Calculated properties

Within TM, MgFeO2 (No. 123) is found to have a magnetic moment per atom of 1.00 Bohr magnetons per atom.
Within DFT-HSE06, Co5Al7 (Amm2) is found to have a magnetic moment per atom of 0.58 Bohr magnetons per atom.
Within DFT-PBEsol, Na3Mn2SbO6 (No. 12) is found to have a magnetic moment per atom of 0.00 Bohr magnetons per atom.
Within DFT-HSE06, Co6NiGe2Si2 (No. 156) is found to have a magnetic moment per atom of 0.80 Bohr magnetons per atom.
MnRh2WO8 (Cmmm) (-3.6% biaxial strain in the (100) plane, other dimensions held) was studied in DFT-HSE06, where its magnetic moment per atom equals 0.25 Bohr magnetons per atom.
Co5Ni2 (No. 12) was studied in DFT-r2SCAN, where its magnetic moment per atom equals 1.48 Bohr magnetons per atom.
CuOF (Pna21) was studied in DFT-r2SCAN, where its magnetic moment per atom equals 0.17 Bohr magnetons per atom.
Within DFT-r2SCAN, KSmSe2 (No. 166) ([11-20] axis strained uniaxially by +2%) is found to have a magnetic moment per atom of 1.25 Bohr magnetons per atom.
hexagonal Laves phase Mn2Co3Ge (-1% (11-20) biaxial strain) was studied in DFT-r2SCAN, where its magnetic moment per atom equals 2.13 Bohr magnetons per atom.
CoAgAu5 (No. 160) (FM) was studied in v2-sregTM, where its magnetic moment per atom equals 0.26 Bohr magnetons per atom.
Ca3FeNb2O9 (P-3m1) was studied in DFT-HSE06, where its magnetic moment per atom equals 0.27 Bohr magnetons per atom.
BaIrPtO6 (No. 149) (+0.5% (0001) biaxial strain) was studied in M06-SX, where its magnetic moment per atom equals 0.33 Bohr magnetons per atom.
Co4PdRu3 (No. 187) was studied in DFT (LDA) (remark: not the ground state), where its magnetic moment per atom equals 0.64 Bohr magnetons per atom.
Within SCAN+rVV10, Rb3ReH6 (Fm-3m) is found to have a magnetic moment per atom of 0.20 Bohr magnetons per atom.
Ag2Sb2MnSe6 (No. 12) was studied in DFT-PBEsol, where its magnetic moment per atom equals 0.31 Bohr magnetons per atom.
Within DFT-HSE06, Rh2CoBi (I4/mmm) (spins parallel) is found to have a magnetic moment per atom of 0.59 Bohr magnetons per atom.
SmOH (No. 166) was studied in DFT-PBEsol, where its magnetic moment per atom equals 1.67 Bohr magnetons per atom.
Ca4CoSe5 (R-3m) was studied in DFT-HSE06, where its magnetic moment per atom equals 0.30 Bohr magnetons per atom.
nickel cyanamide (NiCN2) (No. 194) (lattice fixed to that of PbCN2) was studied in DFT-PBEsol, where its magnetic moment per atom equals 0.49 Bohr magnetons per atom.
Within DFT-PBEsol, AgMnTiS4 (No. 74) (-1.5% (001) biaxial strain) is found to have a magnetic moment per atom of 0.00 Bohr magnetons per atom.
C26H12Br4FeO2S12 (No. 15) (-1% (001) biaxial strain) was studied in DFT-r2SCAN, where its magnetic moment per atom equals 0.09 Bohr magnetons per atom.
Mn2CoSn (F-43m) (at 10 GPa) was studied in DFT-PBEsol (remark: doubtful), where its magnetic moment per atom equals 0.75 Bohr magnetons per atom. As measured, Mn2CoSn (F-43m) at ambient pressure has a saturation moment per atom of 0.745 μB (polycrystal, 5 K, SQUID).
TaCr3S8 (No. 166) (uud state) was studied in DFT-r2SCAN, where its magnetic moment per atom equals 0.17 Bohr magnetons per atom.
Pd3Co2AgIn2 (No. 160) was studied in DFT-PBEsol, where its magnetic moment per atom equals 0.42 Bohr magnetons per atom.
Within DFT-PBEsol, Co2MnNi6 (No. 12) is found to have a magnetic moment per atom of 1.12 Bohr magnetons per atom.
Sr2Cu2Cr2TeS5 (No. 6) was studied in DFT-PBEsol, where its magnetic moment per atom equals 0.50 Bohr magnetons per atom.
Within optB88-vdW, RuIrCo (No. 156) (at 4 GPa) is found to have a magnetic moment per atom of 0.45 Bohr magnetons per atom.
Within vdW-DF2, Y2CrNiGe4 (Amm2) (remark: not the ground state) is found to have a magnetic moment per atom of 0.41 Bohr magnetons per atom.
trichromium silicide (Cr3Si) (No. 225) was studied in optB86b-vdW, where its magnetic moment per atom equals 0.22 Bohr magnetons per atom.
Within WC, Ti3VO8 (No. 71) is found to have a magnetic moment per atom of 0.08 Bohr magnetons per atom.
MnNi4 (No. 87) was studied in DFT-r2SCAN, where its magnetic moment per atom equals 1.29 Bohr magnetons per atom. Experiment gives Ni0.8Mn0.2 (alloy) a saturation moment per atom of 0.43 μB (96 K, at elevated temperature, not extrapolated to 0 K, magnetization).
MnAsSiO (No. 51) was studied in DFT-PBEsol (remark: not the ground state), where its magnetic moment per atom equals 0.73 Bohr magnetons per atom.